- CoThI4Br2 [C2/m, No. 12]: r2SCAN+U density 4.52 g/cm³, energy above competing phases 39 meV/atom
- KAuO2 [Pmmm]: r2SCAN+rVV10 density 7.23 g/cm³, energy above competing phases -124 meV/atom, cohesive energy 3.55 eV/atom [measured: density = 7.06 g/cm³ (X-ray powder diffraction)]
- UGaGe (uranium gallium germanide) [Cc, No. 9]: r²SCAN volume 22 Å³ per atom
- K2Ag4Se3 (potassium silver selenide) [C2/m, No. 12]: r2SCAN+rVV10 volume 24 Å³ per atom [measured: volume = 24.69 Å³/atom (diffraction)]
- Be3N2 (beryllium nitride) [P-4m2, No. 115]: r2SCAN+rVV10 net moment 0.0 μB per atom
- K2NiAlF6 (potassium nickel aluminum fluoride) [I4/mmm, No. 139]: r2SCAN+U (remark: the magnetic order is undecided) largest atomic moment 0.98 μB, magnetisation 0.09 T, lead of parallel spins over the best other order 0.0 meV per magnetic atom
- NaHfSe2 (sodium hafnium selenide) [P-3m1, No. 164]: r²SCAN volume 22 Å³ per atom
- Ti-Ni-Al compound Ti3Ni4Al [P4/mmm, No. 123]: GGA-PBE density 6.32 g/cm³, cohesive energy 5.25 eV/atom, states at Fermi level 1.17 per eV per atom
- CuMg2AlSe4 (copper magnesium aluminum selenide) [I-42m, No. 121]: HSE calculated least direct gap 2.72 eV, density 3.91 g/cm³, energy above competing phases 13 meV/atom
- Zr-In compound ZrIn3 [I4/mmm, No. 139]: r²SCAN energy of formation -0.3 eV per atom
- Sc-In compound Sc5In3 [R-3m, No. 166]: r²SCAN volume 23 Å³ per atom
- Lu2Co9Ge8 [P6/mmm]: r²SCAN net moment 0.0 μB per atom
- MnO2 (manganese oxide) [Pmmn, No. 59]: r2SCAN+rVV10 net moment 0.0 μB per atom
- RbLi3BeO3 [P21]: r²SCAN energy of formation -2.1 eV per atom
- B1 LaP: r²SCAN density 5.04 g/cm³, cohesive energy 5.48 eV/atom [measured: density = 5.22 g/cm³, cohesive energy = 1050 kJ/mol (heats of formation)]
- NaLi3Cl4 (sodium lithium chloride) [Pm-3m, No. 221]: GGA-PBE net moment 0.0 μB per atom